DFT results

DFT-PBEsol run on tetragonal scandium molybdenum oxide (Sc₂MoO₆) (P4₂/mnm, #136), V(Sc)×, 36-atom supercell finished: total spin magnetic moment of the cell = 1.004 μB, largest single-site spin moment (m_max) = 0.834 μB
DFT (LDA) run on orthorhombic scandium indium aluminum nitride (Sc₄In₃AlN₈) (Pmm2, #25) finished: calculated widest band gap in the vicinity of the Fermi level = 0.246 eV, calculated gap between the highest occupied and lowest unoccupied levels = 0.246 eV
HSE03 run on tetragonal Hf-Ag-Zn compound HfAgZn (I4mm, #107) finished: DOS near EF (about ±0.2 eV) = 0.623 states/eV per atom, average Fermi velocity = 5.515 10⁵ m/s
rVV10 run on SnSb2Te4 (R-3m), Co substituting for Sn, 1 in 4 finished: substitution energy = 1.8 eV
DFT-r2SCAN run on trigonal Al₂BP₂As (P3m1, #156), Sb(P) (next to 1 B), sublattice concentration 1/18 finished: a-axis length = 3.731 Å, length of lattice vector c = 9.273 Å, average distance from the dopant atom to the nearest neighboring atom = 2.215 Å, relative variation of the volume per atom = 1.480 %
DFT-r2SCAN run on Ti7Co3 (P63mc), neutral Ti-on-Co antisite, 40-atom cell finished: DOS near EF (about ±0.4 eV) = 1.120 states/eV per atom
DFT-PBEsol run on Mg3YRhNi7 (Cm), Ca substituting for Mg (next to 1 Mg, 9 Ni, 3 Rh and 3 Y), 1 in 9 finished: substitution energy = 0.1 eV
DFT-r2SCAN run on CoNi3In12 (Amm2) finished: mean nearest-neighbour (NN) distance of nickel for a coordination number of 9 = 2.703 Å
r²SCAN+rVV10 run on monoclinic Fe-Co-Pt compound Fe₄CoPt₃ (C2/m, #12), Cu(Pt) (next to 4 Co and 8 Fe), sublattice concentration 1/12 (remark: doubtful: the cells may differ in a second way, such as a distortion that only some of them made, so their differences needn't come from the stated change) finished: DOS near EF (about ±0.4 eV) = 0.581 states/eV per atom, spin polarisation of the electronic states near the Fermi level = -56.37 %, total spin magnetic moment of the cell = 60.68 μB, largest single-site spin moment (m_max) = 3.273 μB
DFT-HSE06 run on Ta2Mo5 (R-3m), (0001) surface, 6.4 Å film (remark: doubtful: it includes the strain energy of another functional's geometry) finished: γ_surf = 3.4 J/m^2
MACE-MPA-0 (machine-learned potential) run on SrAl2Te4 (I422), neutral Te vacancy, 28-atom cell, from the pure elements finished: formation energy = 2.7 eV
DFT-r2SCAN run on hexagonal francium arsenide (Fr₃As) (P6₃/mmc, #194), Oᵢ×, 24-atom supercell finished: maximum host-atom displacement Δr_max = 0.440 Å
DFT-PBEsol run on KH2N (P21212), neutral N vacancy, 32-atom cell, from the pure elements (remark: doubtful: the cell isn't fully relaxed) finished: formation energy = 2.6 eV
DFT (LDA) run on monoclinic Pb₂HgO₂Cl₂ (C2/m, #12), two-dimensional crystal, 2 ML finished: E_vac − E_CBM = 3.6 eV
HISS run on orthorhombic barium yttrium nickel oxide (BaY₂NiO₅) (Immm, #71) (remark: not the ground state) finished: calculated band gap = 3.7 eV; vs expt.: band gap 2.3 eV (photoemission and inverse photoemission)
HISS run on monoclinic rubidium thallium cadmium selenide (RbTlCdSe₂) (C2/m, #12) finished: calculated band gap = 2.1 eV
DFT-r2SCAN run on K2NaMnCl6 (I4/m), neutral Cl interstitial, 30-atom cell finished: maximum host-atom displacement Δr_max = 0.793 Å
MACE-MPA-0+D3(BJ) (machine-learned potential) run on YTeBr (Pmmn) finished: mean atomic volume = 35 Å^3/atom
DFT (LDA) run on CaO2 (C2/c), (010) surface, 8.9 Å film finished: E_vac − E_CBM = 1.7 eV
DFT-HSE06 run on Ba4SnTe3S12 (Pm) (remark: doubtful: the result may have an error that comes from the set-up or the analysis) finished: 50th-percentile optical transition energy = 4.608 eV
DFT-PBEsol run on lanthanum gallium germanide (La₃Ga₂Ge₄), thin (001)-oriented layer, ~8 Å thick, indexed on the ordered crystal's axes finished: DOS near EF (about ±0.2 eV) = 0.485 states/eV per atom
optPBE-vdW run on La6Cu3Zn10In2Ga9 (P1), middle pair (remark: doubtful: the average over energy may be far from the value at the Fermi level itself, and can even change the other way) finished: DOS near EF (about ±0.4 eV) = 0.403 states/eV per atom
BLYP run on tetragonal tantalum vanadium germanide (TaVGe) (P4/nmm, #129) finished: DOS near EF (about ±0.2 eV) = 0.581 states/eV per atom
HISS run on tetragonal calcium zinc oxide (Ca₄ZnO₅) (I4, #79), (110) facet, 10.4 Å thin film finished: ionization potential (IP) = 4.8 eV